DFT results

| formula | symmetry | system | experimental value | functional | remark | result |
|---|---|---|---|---|---|---|
| CsLi2BS3 | Pnma | - | - | DFT (r2SCAN) | - | density 2.60 g/cm³; energy above competing phases -5 meV/atom; cohesive energy 3.95 eV/atom |
| Ca2Cu2HfS5 | C2/m | - | - | PBE0 | - | formation energy -1.55 eV per atom |
| Sb2O3 | Pccn | - | highest zone-centre phonon 683.3 cm⁻¹ (powder, Raman) | harmonic phonons in HSE06+D3 (as a correction to r2SCAN+rVV10's) | - | lowest optical phonon at Γ (negative if imaginary) by HSE06 15 cm⁻¹; highest phonon at Γ without the LO shift by HSE06 728 cm⁻¹; lowest phonon among the waves that double the cell (negative if imaginary) by HSE06 23 cm⁻¹; most imaginary phonon (negative, or 0 if there is none) by HSE06 0 cm⁻¹; top of the phonon spectrum by HSE06 736 cm⁻¹; mean phonon frequency by HSE06 323 cm⁻¹ |
| CdAlON | Pmc21 | - | - | DFT (r2SCAN) | - | formation energy -1.37 eV per atom |
| Na3SbO4 | P2/c | - | - | r2SCANh | without LO-TO splitting | highest zone-center phonon 680 cm⁻¹ |
| SrZn2O3 | Immm | - | - | PBE0 | - | electronic permittivity 3.85; lowest optical vibration at Γ 95 cm⁻¹; highest vibration at Γ, with the longitudinal shift 658 cm⁻¹ |
| TaVC2 | R-3m | - | - | DFT (r2SCAN) | - | magnetic moment 0.00 μB per atom |
| Mg3ZnSe4 | Pmn21 | - | - | r2SCAN+rVV10 | - | density 3.75 g/cm³; energy above competing phases 25 meV/atom; cohesive energy 3.53 eV/atom |
| Sc4In2O9 | P-1 | - | - | hybrid DFT (HSE06) | - | calculated band gap 5.10 eV |
| ZrS3 | P21/m | - | density 3.66 g/cm³ (monoclinic, 298 K) | r2SCAN+rVV10 | - | density 3.72 g/cm³; energy above competing phases -92 meV/atom; cohesive energy 5.24 eV/atom |
| Ti3BiTe | P4/nmm | wavelength: 633, thickness: 10 | - | r2SCAN, for the best-conducting or the mean polarisation | above a zero of ε1 at 0.24 eV that is too damped to count | energy of the lowest plasmon for the best-conducting or the mean polarisation 17.00 eV |
| Bi4TeSe2 | R-3m | (10-17) surface plane | - | r2SCAN+D4 | - | work function 4.17 eV |